formula & space group & case & method & remark & ΔHf [eV per atom] & lab value \\
\hline
HfSn₂S₃Se₃ & R3 & nanosheet, 1 layer & r2SCAN+D3(BJ) & - & -0.78 & - \\
AgGaSeS & Pc & - & SevenNet-0 (machine-learned potential) & - & -0.49 & - \\
PdNi₂Sn & P4/mmm & - & DFT (PBEsol) & - & -0.30 & - \\
Hg₂NbF₆ & P-31m & - & r2SCAN meta-GGA & - & -2.55 & - \\
SrRuSn₃ & I4mm & - & optB86b-vdW & doubtful: it includes the strain energy of another functional's geometry & -0.37 & - \\
ordered Bi₂Si₀.₅Ge₀.₅O₅ & Cm & - & WC & doubtful: it includes the strain energy of another functional's geometry & -1.67 & - \\
BaGa₄O₇ & C2/c & - & GAM & doubtful: it includes the strain energy of another functional's geometry & -1.94 & - \\
HfZrV2Se8 & C2/m & sheet, 1 layer & r2SCAN meta-GGA & doubtful: it includes the strain energy of another functional's geometry & -1.13 & - \\
La4SeS3 & Pm-3m & - & DFT (PBEsol) & - & -2.19 & - \\
Y₂InN & Cmcm & - & DFT (PBEsol) & - & -1.17 & - \\
Cs₃AuGe₄ & Pmmn & - & r2SCAN+D3(BJ)-ATM & - & -0.34 & - \\
Au₁₂ZnCu₃ & Im-3m & - & r2SCAN meta-GGA & - & -0.05 & - \\
CuPd₅Au₆In₄ & Fmmm & - & r2SCAN meta-GGA & - & -0.34 & - \\
BaLa₂Co & R-3m & - & vdW-DF2 & doubtful: it includes the strain energy of another functional's geometry & -0.13 & - \\
Nb₈Cu₃NiAl₁₂ & R-3m & - & r2SCAN meta-GGA & - & -0.51 & - \\
ilmenite-type cadmium metagermanate & - & - & MACE-MPA-0 (machine-learned potential) & - & -1.59 & - \\
ordered Zr₀.₅Ti₀.₅Pt₅ & C2/m & - & r2SCAN meta-GGA & - & -0.71 & - \\
Sc₃SnO & P4/mbm & - & HSE06 hybrid DFT & doubtful: it includes the strain energy of another functional's geometry & -1.56 & - \\
TiTaNiAu & P4mm & - & r2SCAN+rVV10 & - & -0.34 & - \\
rhombohedral nickel carbide & - & - & AM05 & doubtful: it includes the strain energy of another functional's geometry & 0.02 & Ni3C (hexagonal, R-3c): formation enthalpy 36 kJ/mol (298 K) \\
Co₂PdNi₂ & I4/mmm & - & HSE06 hybrid DFT & doubtful: it includes the strain energy of another functional's geometry & -0.12 & - \\
Ca₂SF₂ & P-3m1 & - & r2SCAN+D3(BJ) & - & -3.56 & - \\
Pt7Cu5 & Pmm2 & - & r2SCAN meta-GGA & - & -0.14 & - \\
ordered In₀.₈Ga₀.₂As₀.₆Sb₀.₄ & Cm & - & DFT (PBEsol) & - & -0.14 & - \\
triiron aluminide (Fe₃Al) & P6₃/mmc & - & BLYP & doubtful: it includes the strain energy of another functional's geometry & -0.18 & Fe3Al (Fm-3m): formation enthalpy -78 kJ/mol (assessed experimental data) \\
In₄SbSe₃ & I4/mmm & - & HSE06 hybrid DFT & doubtful: it includes the strain energy of another functional's geometry & -0.40 & - \\
ordered Mg₀.₂Cd₀.₂Zn₀.₆Te & R3m & - & AM05 & doubtful: it includes the strain energy of another functional's geometry & -0.36 & - \\
Cu2AlGaSe2Te2 & C2 & - & DFT (PBEsol) & - & -0.38 & - \\
Sc2TeSe & R-3m & - & r2SCAN+D3(BJ) & doubtful: it includes the strain energy of another functional's geometry & -1.61 & - \\
HgZn5Se2Te4 & P3 & - & HSE06 hybrid DFT & doubtful: it includes the strain energy of another functional's geometry & -0.60 & - \\
SrAu₂SnS₄ & I222 & - & BLYP & doubtful: it includes the strain energy of another functional's geometry & -0.74 & - \\
FePt₂Au & R-3m & - & r2SCAN meta-GGA & - & -0.16 & - \\